Computed values

HSE06 predicts that MgCd$_{2}$Zn$_{3}$Te$_{6}$ in Pmm2 has a calculated band gap of 2.0 eV.
PBEsol predicts that MoTaV$_{2}$Ge$_{2}$ in P4mm has a calculated band gap of 0.0 eV.
BEEF-vdW gives Ga3AsBi2 in I-4m2 a calculated band gap of 0.0 eV.
SCAN+rVV10 gives ScSb$_{2}$O$_{4}$Cl in P4/mmm a calculated band gap of 1.4 eV.
RS-DDH gives BaCdF4 in Cmcm a calculated band gap of 8.2 eV.
HSE06 gives ordered Ge$_{0.2}$Si$_{0.8}$ in I-4m2 a calculated band gap of 1.1 eV. Measurements on Ge0.2Si0.8 (alloy, amorphous) find an optical gap of 1.62 eV (film, hydrogenated (a-Si1-xGex:H), glow discharge).
DD-r2SCANH gives MnAlF$_{5}$ in Immm (+1.6% (100) biaxial strain) a calculated band gap of 9.7 eV.
r2SCAN predicts that Li$_{3}$WO$_{3}$F$_{3}$ in R3 has a calculated band gap of 5.1 eV.
WC predicts that TeO3 in Pnna has a calculated band gap of 1.6 eV. Measurements on TeO3 (R-3c) find an optical gap of 3.1 eV (at an unstated temperature, by diffuse reflectance).
HSE06 gives InAl$_{5}$P$_{6}$ in C222 (lattice parameters set to InAl$_{5}$As$_{6}$ values) a calculated band gap of 2.5 eV.
HSEsol predicts that CoC2N2S2 in C2/m (at 2 GPa) has a calculated band gap of 2.4 eV. Experimentally, CoC2N2S2 (C2/m) at ambient pressure has a band gap of 3.2 eV (powder, diffuse reflectance).
DD-RSH-CAM predicts that CaSnO3 in R-3 (+2% biaxial strain in the (0001) plane, other dimensions held) has a calculated band gap of 6.0 eV. In the lab, unstrained CaSnO3 (R-3) shows a band gap of 4.4 eV (powder, optical absorption).
r2SCAN gives RbInI$_{2}$ in C2/c a calculated band gap of 2.4 eV.
WC gives TaW$_{4}$ in I4/m a calculated band gap of 0.0 eV.
HSE06 gives ordered W$_{0.375}$Mo$_{0.625}$ in P-4m2 a calculated band gap of 0.0 eV.
PBE0@PBE gives KLaO$_{2}$ in R-3m a calculated band gap of 6.2 eV.